Simulation summary

Compound; Symmetry; Case; lab value; Functional; Remark; Result
Al₂GeS; I4̄2d; -; -; r²SCAN; -; "volumetric mass density 3.009 g/cc; mean nearest-neighbour (NN) spacing 2.420 Å; a-axis length 5.563 Å; unit-cell parameter c 11.32 Å; average distance from the Al site to its 4 nearest neighbors 2.423 Å"
RbNaMg2P2; P4mm; -; -; SG4; doubtful; "direction-averaged optical dielectric constant 6.723; orientationally averaged refractive index in the long-wavelength limit 2.593"
ScLuO₃; P6̄m2; -; -; GGA-PBEsol; -; atomic volume 15.7 Å^3/atom
Sr₂SSe; P4/mmm; -1.5% biaxial strain in the (110) plane; -; RS-DDH; -; calculated minimum direct band gap 3.546 eV
NaTaOCl4; C2; -; -; DD-r²SCANH+SOC; -; calculated minimum direct band gap 5.096 eV
H₄CuO₂Br₂; C2/m; -; -; SevenNet-0 (machine-learned potential); not the ground state; atomic volume 15.9 Å^3/atom
HfPt5Al; P4/mmm; -; -; r²SCAN; -; "a-axis length 3.995 Å; unit-cell parameter c 7.074 Å; volumetric mass density 17.37 g/cc; mean nearest-neighbour (NN) spacing 2.605 Å"
Y₂ZnSi; Amm2; -; -; HSE06; -; calculated band gap 0.00 eV
Al₄AsP₃; Pmm2; -; -; LDA; -; ΔEf -0.57 eV per atom
RbZnSb; F4̄3m; -; -; LDA; -; ΔEf -0.05 eV per atom
Zn2GeSiSb2As2; C2; -; -; mBEEF; -; atomic volume 25.0 Å^3/atom
scheelite-type SrWO₄; -; -; -; TM; -; calculated band gap 4.47 eV
pyrite-type CdO₂; -; -2.4% biaxial strain in the (110) plane; -; r²SCAN; -; "volumetric mass density 6.525 g/cc; mean nearest-neighbour (NN) spacing 1.744 Å; shortest Cd–X distance (X in the first shell) 2.258 Å; d_max from Cd to its first coordination shell 2.316 Å; (110) out-of-plane strain 2.877 %"
MgAu4Sn; F-43m; -; -; r²SCAN; -; atomic volume 19.8 Å^3/atom
low-pressure Mg₃BN₃; -; -; volume = 12.46 Å³/atom (diffraction); PET-OMat-S (machine-learned potential); -; atomic volume 12.7 Å^3/atom
HgBe₄S₅; I4̄m2; -2% uniaxial strain along [110]; -; vdW-DF-cx; -; calculated minimum direct band gap 1.958 eV
Mg₄Nb₂O₉; P6₃/m; -; -; GGA-PBEsol; -; electron band mass 1.03 m_e
AuRhSe₂; R3̄m; -; -; HSE06; -; calculated band gap 0.91 eV
KAgF6; R-3m; -; -; GGA-PBEsol; -; ΔEf -1.37 eV per atom
Pb₂HfOS₃; Immm; -; -; HSE06; -; atomic volume 22.2 Å^3/atom
TaW2; Cmme; -; -; BLYP; doubtful: it includes the strain energy of another functional's geometry; ΔEf 0.00 eV per atom
PdFe₈; I4/mmm; -; -; GGA-PBEsol; without LO-TO splitting; highest phonon wavenumber at q = 0 (without LO–TO splitting) 303 cm⁻¹
ZrGeO4; Cmmm; -2.25% biaxial strain in the (010) plane; -; revM11; -; calculated band gap 9.20 eV
Zn₂PBr; I4̄2d; -1% uniaxial strain along [001]; -; r²SCAN; -; calculated band gap 2.34 eV